| formula | symmetry | measured | theory | remark | result |
|---|---|---|---|---|---|
| P6/mmm VB2(10-11) on Fm-3m Au(110) | - | - | r2SCAN+rVV10 | - | interfacial work of separation 2.62 J m-2; shortest distance across the interface 2.20 Å; work function difference (VB2 minus Au) -0.288 eV |
| NiGe(101)/Cu(110), lattice match 2 | - | - | r2SCAN+rVV10 | - | interfacial work of separation 3.13 J m-2; shortest distance across the interface 2.36 Å; work function difference (NiGe minus Cu) 0.417 eV |
| Ti3Al(10-10)/monoclinic ZrO2(110) | - | - | r2SCAN+rVV10 | this method failed a lab check: work of separation | interfacial work of separation 2.44 J m-2 |
| hexagonal BN(0001)/CuGaSe2(101) interface | - | - | r2SCAN+rVV10 with HSE06 band edges | - | VBO (BN relative to CuGaSe2) -1.73 eV; CBO (BN relative to CuGaSe2) 2.43 eV |
| BaZnAsF | P4/nmm | - | HSE06 with spin-orbit coupling where it matters, averaged at 300 K, over all directions | - | HSE06 mean hole effective mass mh* 0.55 mₑ |
| YGa3 | P63/mmc | - | r²SCAN | - | formation energy -0.58 eV atom⁻¹ |
| P6/mmm HfB2(11-20) on Fm-3m Ni(100), fit 3 | - | - | r2SCAN+rVV10 | - | interfacial work of separation 4.86 J m-2; shortest distance across the interface 2.04 Å; work function difference (HfB2 minus Ni) -0.808 eV |
| Ta3Lu on amorphous Al2O3 | - | - | r²SCAN | a learned potential made the glass | work function Φ of the detached electrode 3.10 eV; unrelaxed W_sep 3.50 J m-2 |
| TiSb2(101)/TiC(100) | - | - | r2SCAN+rVV10 | - | interfacial work of separation 1.44 J m-2; shortest distance across the interface 2.05 Å; work function difference (TiSb2 minus TiC) -0.157 eV |
| Sc3Zn/a-ZrO2 | - | - | r2SCAN with HSE06 band edges | a learned potential made the glass; doubtful | p-type Schottky barrier 4.33 eV |
| RuO2(100)/SrCN2(01-12) | - | - | r2SCAN+rVV10 | - | shortest distance across the interface 2.07 Å; interface dipole 2.09 eV |
| WTeS/ZrS2 bilayer | - | - | HSE06 with r2SCAN's spin-orbit shift | - | calculated energy gap of ZrS2 1.98 eV; calculated energy gap of WTeS 1.65 eV |
| GaAs(110)/K3P(10-10) interface | - | - | r2SCAN+rVV10 with HSE06 band edges | - | VBO (GaAs relative to K3P) -0.799 eV; CBO (GaAs relative to K3P) -0.366 eV |
| Hf(0001) on Hf-ended SrHfO3(010) (orthorhombic perovskite structure) | - | - | r2SCAN+rVV10 | - | equilibrium interface separation deq 1.45 Å |
| WN(0001)/KAlF4(102) | - | - | r2SCAN+rVV10 | - | shortest distance across the interface 2.15 Å; interface dipole 2.00 eV |
| P-31c Ti6O(10-10) on P2/c ZnWO4(010) | - | - | r2SCAN+rVV10 with HSE06 band edges | this method failed a lab check: a barrier's change between two metals on one substrate | n-type Schottky barrier 0.341 eV; p-type Schottky barrier 4.01 eV |
| RbLaS2(10-11)/CuGaSe2(110) interface | - | - | r2SCAN+rVV10 with HSE06 band edges | - | VBO (RbLaS2 relative to CuGaSe2) -1.10 eV; CBO (RbLaS2 relative to CuGaSe2) 0.963 eV |
| HfSiS(001)/cubic TaN(100) | - | - | r2SCAN+rVV10 | - | interfacial work of separation 1.12 J m-2; shortest distance across the interface 2.69 Å; work function difference (HfSiS minus TaN) 1.52 eV |
| Im-3m Nb(110) on F-43m AlAs(110) | - | - | r2SCAN+rVV10 | - | shortest distance across the interface 2.61 Å; interface dipole 0.223 eV |
| Ca3SnO(110)/La2O2Se(01-11) | - | - | r2SCAN+rVV10 | - | interfacial work of separation 0.803 J m-2; shortest distance across the interface 2.19 Å; interface dipole 0.0226 eV |
| Pb3O4(110)/CaGeN2(110) interface | - | - | r2SCAN+rVV10 with HSE06 band edges | - | VBO (Pb3O4 relative to CaGeN2) -0.143 eV; CBO (Pb3O4 relative to CaGeN2) -2.41 eV |
| RbCaF3(100) contacted by Mg(10-10) | - | - | r2SCAN+rVV10 with HSE06 band edges | this method failed a lab check: a barrier's change between two metals on one substrate | n-type Schottky barrier 1.47 eV; p-type Schottky barrier 7.25 eV |
| Ti2InN(0001)/TiC(100) | - | - | r2SCAN+rVV10 | - | interfacial work of separation 4.14 J m-2; shortest distance across the interface 2.16 Å; work function difference (Ti2InN minus TiC) 0.274 eV |
| cubic EuTiO3 | - | volume = 11.91 Å³/atom (diffraction) | r²SCAN | - | average volume per atom 11.9 Å3/atom |